Calculated properties

r2SCAN gives Cs2TaNbTe6 in Fm-3m a heat of formation of -0.54 eV per atom. LDA predicts that Au₃V in P4/mmm, tetragonal has a heat of formation of -0.03 eV per atom. r2SCAN gives Heusler AlTaRu₂ a heat of formation of -0.83 eV per atom. r2SCAN gives MoZn₂PN₅ in Cc, monoclinic a heat of formation of -0.37 eV per atom. r2SCAN+U gives Rh₂CrMnO₆ in P1, triclinic a heat of formation of -1.57 eV per atom. r2SCAN gives Be₂GeO₄ in I4̄2d, tetragonal a heat of formation of -2.43 eV per atom. r2SCAN+D4 gives As₈S₉Br₂ in P1, triclinic a heat of formation of -0.11 eV per atom. r2SCAN+rVV10 predicts that ordered K₀.₅Na₂.₅Bi in R3̄m, rhombohedral has a heat of formation of -0.51 eV per atom. HSEsol gives TiLi₂K₂S₄ in Ibam, orthorhombic a heat of formation of -1.51 eV per atom. HSEsol gives InBe₂LiTe₄ in I4̄, tetragonal a heat of formation of -0.60 eV per atom. r2SCAN gives Co₂Ca₂SiC in Immm, orthorhombic a heat of formation of -0.32 eV per atom. r2SCAN gives yttrium metaborate (YB₃O₆) in Ibam, orthorhombic a heat of formation of -2.97 eV per atom. r2SCAN predicts that Sc3ReAu2 in P-3m1 has a heat of formation of -0.55 eV per atom. r2SCAN gives GdW3(CN)N4 in Cm a heat of formation of -0.49 eV per atom. r2SCAN+D4 gives HgSi2H6 in P21/c a heat of formation of 0.06 eV per atom. PBE gives NiLaTe in P6₃/mmc, hexagonal a heat of formation of -0.97 eV per atom. r2SCAN gives CuCoLa₂I in P6̄m2, hexagonal a heat of formation of -0.60 eV per atom. r2SCAN gives ScMgIn in Cmmm a heat of formation of -0.35 eV per atom. r2SCAN gives LiBeSb in P63mc a heat of formation of -0.33 eV per atom. r2SCAN gives Cd₃Sc in P6₃/mmc, hexagonal a heat of formation of -0.24 eV per atom. r2SCAN predicts that SrRh3Ge2 in Imma has a heat of formation of -0.76 eV per atom. r2SCAN+rVV10 gives ZnBiO₂Cl in P4mm, tetragonal a heat of formation of -1.52 eV per atom. r2SCAN predicts that IrRhSi in Pnma, orthorhombic has a heat of formation of -0.64 eV per atom. Experiment gives CdTe (F-43m) a formation enthalpy of -0.477 eV/atom (298 K). PBE gives sphalerite-type cadmium telluride a heat of formation of -0.46 eV per atom. r2SCANh predicts that TlBO3 in R-3c has a heat of formation of -1.71 eV per atom. r2SCAN gives IrRh₆B₃ in P6₃mc, hexagonal a heat of formation of -0.24 eV per atom. Experimentally, NaZnF3 (Pnma) has a formation enthalpy of -1341 kJ/mol, or -2.779 eV/atom (powder, 298 K, quantitative DTA of the reaction NaF + ZnF2). r2SCAN predicts that sodium zinc fluoride (NaZnF₃) in Im3̄, cubic has a heat of formation of -2.75 eV per atom. r2SCAN gives TaRbTeO₆ in Imma, orthorhombic a heat of formation of -2.15 eV per atom. r2SCAN gives SnPd in P2₁3, cubic a heat of formation of -0.36 eV per atom. r2SCAN predicts that LaSbOSe2 in P-42m has a heat of formation of -1.86 eV per atom. In the lab, NiTiO3 (R-3) shows a formation enthalpy of -1202.4 kJ/mol (298 K). r2SCAN gives NiTiO3 in R3c a heat of formation of -2.47 eV per atom. rev-vdW-DF2 gives Bi₂CaTe₂S₂ in Pnma, orthorhombic a heat of formation of -0.73 eV per atom.